- SrMg3Cu2 (space group P6/mmm): PBEsol in-plane ρ0 × λ (⊥ c) 13.80 10⁻¹⁶ Ω m², ρλ figure of merit for c-axis transport 8.062 10⁻¹⁶ Ω m², Hill-averaged Poisson ratio 0.289, longitudinal wave velocity of the polycrystalline aggregate 4.488 km s⁻¹, transverse elastic wave velocity in the polycrystal 2.446 km s⁻¹, θD^el 291.6 K
- intermetallic MgZnIn (space group F-43m, cubic), cell parameters taken from MgAuIn: PBEsol lowest ω_opt(Γ) (< 0 if imaginary) 135.1 cm-1, λep 0.329, electronic mean free path ℓ at 300 K 17.77 nm
- Ba2Ag5BiSe3S3 (space group Cm): rev-vdW-DF2 (remark: doubtful: it includes the strain energy of another functional's geometry) formation energy -0.77 eV/atom
- Zn3Se2Te (space group Imm2): HSE06 calculated Eg^dir 1.984 eV
- In2NP (space group Pmc21, orthorhombic): r²SCAN mean atomic volume 20.2 Å³/atom
- MgZn3O4 (space group P3m1), +0.75% uniaxial strain along [0001]: CHGNet 0.3.0 (machine-learned potential) mean atomic volume 12.4 Å³/atom
- CdAg2VS4 (cadmium silver vanadium sulfide) (space group I-4, tetragonal): r²SCAN DOS within ~0.2 eV of EF 0.298 states/eV per atom, near-EF spin polarization 100 %, maximum atom-resolved spin moment 1.085 Bohr magnetons
- CdCu2GeS2Se2 (space group Fmm2, orthorhombic): HSE12+SOC calculated band gap 1.52 eV
- magnesium wolframate (space group I41/a, tetragonal): PET-MAD-S 1.6 (machine-learned potential) mean atomic volume 11.0 Å³/atom [experimental value: MgWO4 (P2/c): volume 11.00 Å³/atom (diffraction)]
- Fe3PtB2 (iron platinum boride) (space group Fmm2, orthorhombic): SevenNet-l3i5 (machine-learned potential) lowest ω_opt(Γ) (< 0 if imaginary) -251.0 cm-1
- Al2In3AsSb4 (space group R3m, rhombohedral), -0.5% biaxial strain parallel to (0001): r²SCAN (remark: without LO-TO splitting) maximum zone-center phonon frequency (no LO-TO splitting) 352 cm-1
- MgZr3N (magnesium zirconium nitride) (space group Pmmm, orthorhombic), -3.6% biaxial strain parallel to (100): HSE06 DOS within ~0.2 eV of EF 0.353 states/eV per atom, elastic strain energy 42.05 meV atom⁻¹, average in-plane stress (tensile positive) -10.56 GPa